Mg3RuO5 (Cmc21, No. 36); r2SCAN; volume 10 Å³ per atom
SrPb2SnTeSe3 (Pmmm, No. 47); r2SCAN+rVV10; energy of formation -0.9 eV per atom
MgMnGe2O6 (P-3m1, No. 164); r2SCAN+U; shear modulus 63 GPa; Young's modulus 168 GPa
V3AlBi (R3m, No. 160); r2SCAN+rVV10 (remark: the magnetic order is undecided); net moment 0.1 μB per atom
YFeScCrN4 (C2/m, No. 12); r2SCAN; largest atomic moment 3.06 μB; magnetisation 0.00 T; size of the spin polarisation at Fermi level 0.00 %; lead of parallel spins over the best other order -134.9 meV per magnetic atom
FeInO3 (R3m, No. 160); r2SCAN; calculated least direct gap 1.33 eV
Fe4O7 (C2/c); r2SCAN+U; volume 10 Å³ per atom
Sc2Nb3V2Mn8 (I-4, No. 82); r2SCAN; bulk modulus 78 GPa
InVTe3 (C2/c, No. 15); r2SCAN+rVV10 (remark: the magnetic order is undecided); net moment 0.4 μB per atom
Cr4S5 (Cmcm), double counting: fixed, bands: pbesol, kelvin: 600; PBEsol+DMFT at 600 K with a fixed double counting; magnetic ions' share of the states at the poorer edge of the gap by DMFT, taken as 0 if there is no gap or a wide band sets it 0.00 %; mean lasting moment of the Cr atoms by DMFT 3.53 μB
La2Cu2O5 (Cc, No. 9); r2SCAN+U; volume 13 Å³ per atom [expt.: La2Cu2O5 (Pbam): volume 12.53 Å³/atom (diffraction)]
PoTeSe (Pmn21, No. 31); rev-vdW-DF2; calculated band gap 0.5 eV
Cr4InGeC2 (10-10) (P63/mmc, No. 194); r2SCAN; surface energy 1.6 J/m²
Cr3Ru2Al8 (I-43m, No. 217); r2SCAN; density 5.03 g/cm³; cohesive energy 4.35 eV/atom; states at Fermi level 0.366 per eV per atom
Na2Cd12Se2S13 (P1, No. 1); r2SCAN+rVV10; volume 25 Å³ per atom
CaAl2O4 (Cmcm); r2SCAN; shear modulus 122 GPa; Young's modulus 304 GPa